Compound & Space group & System & expt. & Method & Remark & Result \\
\hline
Cd3Hg3S4Se2 & P1 & 1 + 1 superlattice & - & PET-MAD-S 1.6 (machine-learned potential) & - & bulk elastic modulus 53 GPa \\
rhombohedral CdZn$_{5}$Se$_{3}$S$_{3}$ & R3 & SL with (m, n) = (1, 1) & - & CAM-B3LYP & doubtful: differences from other cells or methods may come from unequal k-meshes, smearings or other settings & calculated band-gap energy 5.00 eV \\
Mg2Zn2SSe3 & Fmm2 & 1 + 1 superlattice & - & DFT (r2SCAN) & - & reciprocal of the direction-averaged inverse hole effective mass 0.446 m_e \\
hexagonal ordered AlAs$_{0.5}$P$_{0.5}$ & P$\bar{6}$m2 & SL with (m, n) = (1, 1) & - & DFT (r2SCAN) & - & density 3.903 g/cm^3; average nearest-neighbor distance 2.560 Å; lattice constant a 3.660 Å; lattice constant c 5.862 Å; average distance between P and its 6 nearest neighbours 2.548 Å; average distance between As and its 6 nearest neighbours 2.595 Å \\
rhombohedral Sc$_{2}$AsBi & R$\bar{3}$m & - & - & r2SCAN+rVV10 & doubtful: it includes the strain energy of another functional's geometry & formation enthalpy -1.21 eV atom⁻¹ \\
rhombohedral NaLiPbGeBr$_{3}$Cl$_{3}$ & R3 & SL with (m, n) = (1, 1) & - & DFT (r2SCAN) & - & reciprocal of the direction-averaged inverse hole effective mass 1.738 m_e \\
orthorhombic LuScMn$_{2}$Ru$_{2}$Si$_{4}$ & C222 & - & - & MACE-MPA-0 (machine-learned potential) & - & mean atomic volume 15.7 Å³ per atom \\
monoclinic Sc$_{4}$Mn$_{4}$Si$_{3}$Ge & Pm & - & - & DFT (PBEsol) & - & average DOS within approximately ±0.4 eV of the Fermi level 0.872 states/eV per atom; spin polarisation near the Fermi level -15.26 %; maximum site-projected spin moment 1.794 Bohr magnetons \\
orthorhombic VWBC & Pmm2 & SL with (m, n) = (2, 2) & - & PET-OMat-S (machine-learned potential) & - & formation enthalpy -0.20 eV atom⁻¹ \\
tetragonal Co$_{2}$HfSiGe & I4mm & SL with (m, n) = (3, 3) & - & BEEF-vdW & - & mean atomic volume 14.0 Å³ per atom \\
Ir2Co2SiGe & P4/nmm & 2 + 2 superlattice & - & PET-OMat-S (machine-learned potential) & - & mean atomic volume 13.1 Å³ per atom \\
CoNiCuAl3 & Pmma & 2 + 2 superlattice & - & SOGGA & doubtful: it includes the strain energy of another functional's geometry & formation enthalpy -0.51 eV atom⁻¹ \\
trigonal Hf$_{6}$Ge$_{2}$N & P$\bar{3}$1m & - & - & r2SCAN+rVV10 & - & average DOS within approximately ±0.4 eV of the Fermi level 0.653 states/eV per atom \\
Mg4CoCu3 & P4/mmm & - & - & PBEsol+SOC & - & average DOS within approximately ±0.4 eV of the Fermi level 0.485 states/eV per atom; maximum site-projected spin moment 0.913 Bohr magnetons; max. abs. orbital moment on a single atom 0.087 Bohr magnetons \\
orthorhombic intermetallic FeCoNiPt & Pmm2 & SL with (m, n) = (1, 1) & - & SCAN & - & calculated band-gap energy 0.00 eV \\
cubic RhSbS & P2$_{1}$3 & - & - & hybrid DFT (HSE06) & - & formation enthalpy -0.80 eV atom⁻¹ \\
Mg2YSiGe & Cmmm & 1 + 1 superlattice & - & DFT (r2SCAN) & - & density 3.865 g/cm^3; average nearest-neighbor distance 2.681 Å; lattice constant a 5.922 Å; cell parameter along the b axis 11.67 Å; lattice constant c 5.926 Å; average distance between Ge and its 5 nearest neighbours 2.652 Å \\
tetragonal intermetallic Mn$_{2}$PtNi$_{3}$ & P4/mmm & - & - & DFT (PBEsol) & - & density 11.15 g/cm^3; average nearest-neighbor distance 2.452 Å; lattice constant a 2.939 Å; lattice constant c 8.295 Å; average distance between Mn and its 12 nearest neighbours 2.586 Å \\
monoclinic YFeC$_{2}$ (yttrium iron carbide) & Cc & - & - & DFT (PBEsol) & - & lattice constant a 5.131 Å; cell parameter along the b axis 5.141 Å; lattice constant c 7.232 Å; density 5.972 g/cm^3; average nearest-neighbor distance 1.823 Å; β (conventional cell) 100.3 degrees \\
MgCdZnHgSe4 & Pm & 2 + 2 superlattice & - & hybrid DFT (HSE06) & - & average electron effective mass 0.12 m_e \\
tetragonal intermetallic Sc$_{8}$FeRuCo$_{2}$ & P422 & SL with (m, n) = (1, 1) & - & DFT (PBEsol) & - & average DOS within approximately ±0.4 eV of the Fermi level 1.070 states/eV per atom \\
B1 InP & - & - & InP (F-43m): formation enthalpy = -88.7 kJ/mol (298 K) & DFT (PBEsol) & - & formation enthalpy -0.03 eV atom⁻¹ \\
tetragonal intermetallic Li$_{4}$Ni & I4/mmm & - & - & DFT (PBEsol) & doubtful: the average over energy may be far from the value at the Fermi level itself, and can even change the other way & average DOS within approximately ±0.4 eV of the Fermi level 0.685 states/eV per atom \\
orthorhombic Sn$_{2}$Sb$_{2}$O$_{4}$ICl & Amm2 & - & - & MS2 & - & reciprocal of the direction-averaged inverse hole effective mass 1.728 m_e \\
PtNi4 & I4/m & - & - & DFT (PBEsol) & - & average DOS within approximately ±0.4 eV of the Fermi level 1.497 states/eV per atom; spin polarisation near the Fermi level -53.49 %; maximum site-projected spin moment 0.635 Bohr magnetons \\
hexagonal NbC (niobium carbide) & P$\bar{6}$m2 & - & NbC (Fm-3m): volume = 11.16 Å³/atom (diffraction) & DFT (r2SCAN) & - & mean atomic volume 11.6 Å³ per atom \\
Rb2Sn2AsBi & P3m1 & - & - & TM & - & formation enthalpy -0.33 eV atom⁻¹ \\
tetragonal intermetallic Fe$_{3}$Co$_{4}$Cu & P4/mmm & - & - & MS-B86bl & doubtful: it includes the strain energy of another functional's geometry & formation enthalpy -0.08 eV atom⁻¹ \\
tetragonal intermetallic CoIn$_{2}$ & P4/mmm & - & CoIn2 (Fddd): volume = 18.46 Å³/atom (diffraction) & DFT (PBEsol) & - & mean atomic volume 18.8 Å³ per atom \\
orthorhombic intermetallic PdAuSn$_{8}$ & C222 & SL with (m, n) = (1, 1) & - & PET-MAD-S 1.6 (machine-learned potential) & - & formation enthalpy -0.06 eV atom⁻¹ \\
MnP-type IrSi & - & - & formation enthalpy = -133.89 kJ/mol, or -0.69383 eV/atom & SG4 & - & formation enthalpy -0.77 eV atom⁻¹ \\
tetragonal Li$_{2}$Nb$_{2}$FeRuPb$_{2}$ & P$\bar{4}$m2 & SL with (m, n) = (1, 1) & - & BEEF-vdW & - & reciprocal of the direction-averaged inverse hole effective mass 1.014 m_e \\